First-principles data

formula; symmetry; case; experiment; functional; remark; result
Bi2Sb2SeS3Te2; -; atomically thin sheet; -; DFT-PBE; -; "lattice parameter a 4.146 Å; length of lattice vector b 7.182 Å; mean distance to the closest neighbouring atom 2.807 Å; height difference Δz between the highest and lowest atoms 7.171 Å"
Cs2NaSbCl6; P4/mmm, no. 123; P4/mmm ordering, 33% unlike pairs; -; DFT-PBEsol; -; average volume per atom 31.5 Å^3/atom
rhombohedral Al4C3; R-3m; +3% biaxial strain in the (0001) plane, other dimensions held; unstrained Al4C3 (R-3m): highest zone-centre phonon 864.4 cm⁻¹ (powder, Raman); DFT-PBEsol; without LO-TO splitting; highest-frequency Γ mode without LO–TO splitting 843 cm⁻¹
Au; Im-3m; -; -; DFT-r2SCAN; -; "electronic DOS in a window of about ±0.2 eV centered on the Fermi energy 0.274 states/eV per atom; mean Fermi velocity ⟨v_F⟩ 14.60 10⁵ m/s"
Sr2TiSnO6; P4/mmm, no. 123; -; -; MACE-MPA-0 (machine-learned potential); -; average volume per atom 13.0 Å^3/atom
CrSb2; Fdd2, no. 43; under biaxial strain of -1.5% in the (010) plane; unstrained CrSb2 (I4/mcm): saturation moment per atom 0.4 μB (saturation moment); DFT (LDA); -; magnetic moment 0.00 μ_B/atom
NaAg4CrO4; Pmmn, no. 59; -; -; PBE+U; -; "lattice parameter a 6.959 Å; length of lattice vector b 8.326 Å; c lattice constant 5.219 Å"
K2BaMgP2O8; P-3m1, no. 164; under biaxial strain of -1.5% in the (0001) plane; -; HSE06@PBE; -; calculated minimum vertical band gap 7.618 eV
In3AlN4; Cm, no. 8; under biaxial strain of -0.75% in the (001) plane; -; DFT-PBEsol; -; average volume per atom 14.0 Å^3/atom
ZrSiO4; Imm2, no. 44; in the unit cell of GeSiO4; -; DFT-PBEsol; -; "mean distance to the closest neighbouring atom 1.684 Å; average distance from the Zr site to its 4 nearest neighbors 1.936 Å"
LaAlZrO5; Amm2; at 6 GPa; -; WC; -; calculated minimum vertical band gap 3.612 eV
CuAu-ordered Ga2AsSb; P-4m2, no. 115; under biaxial strain of +1.2% in the (001) plane; -; MACE-MPA-0 (machine-learned potential); -; average volume per atom 27.0 Å^3/atom
W2SeTe3; Pm; -; -; SCAN; -; electronic DOS in a window of about ±0.4 eV centered on the Fermi energy 0.219 states/eV per atom
Mo2GeSn; P-6m2; at 4 GPa; -; DFT-PBE; doubtful; "density of states at the Fermi energy 0.627 states/eV per atom; mean Fermi velocity ⟨v_F⟩ 2.803 10⁵ m/s"
ScAlN2; P-6m2, no. 187; -; -; SevenNet-l3i5+D3(BJ) (machine-learned potential); -; formation energy per atom -1.51 eV per atom
PdCoSi2; Pmc2_1, no. 26; -; -; DFT-r2SCAN; doubtful: it includes the strain energy of another functional's geometry; formation energy per atom -0.48 eV per atom
CuInPI; I212121; +1.5% shear strain between [010] and [001]; -; revPBE; -; "energy relative to the unstrained structure 0.182 meV per atom; shear component of the stress tensor 0.153 GPa"
La3RuAl2O9; Cmmm; -; -; DFT (LDA); -; calculated bandgap energy 0.00 eV
Na6ZnSn2; C2/m; -2.4% biaxial strain in the (010) plane; unstrained Na6ZnSn2 (C2/m): volume 28.26 Å³/atom (293 K, diffraction); PET-OMat-S (machine-learned potential); -; average volume per atom 27.9 Å^3/atom
LaPtInSi2; Pmm2, no. 25; -; -; DFT-r2SCAN; -; calculated bandgap energy 0.00 eV
Mn3Pd; Pm-3m; -; -; DFT-PBEsol; not the ground state; "volumetric mass density 9.846 g/cm^3; mean distance to the closest neighbouring atom 2.529 Å; lattice parameter a 3.576 Å; average distance from the Mn site to its 12 nearest neighbors 2.529 Å"
Hf2ZrTi2N5; Cm; -; -; rev-vdW-DF2; doubtful: it includes the strain energy of another functional's geometry; formation energy per atom -1.91 eV per atom
ZnGeN2; R3m, no. 160; shear strain of +2.25% between the [11-20] and [1-100] directions; unstrained ZnGeN2 (Pna21): band gap 3.2 eV (powder, diffuse reflectance at room temperature); DFT-PBE; doubtful: the gap is so narrow that the bands may be crossed or inverted; calculated minimum vertical band gap 0.042 eV
Ga3AlO6; Cm, no. 8; uniaxially strained by +1.2% along [100]; -; CHGNet 0.3.0 (machine-learned potential); -; "energy relative to the unstrained structure 0.576 meV per atom; stress along the uniaxial loading direction (positive for tension) 1.416 GPa"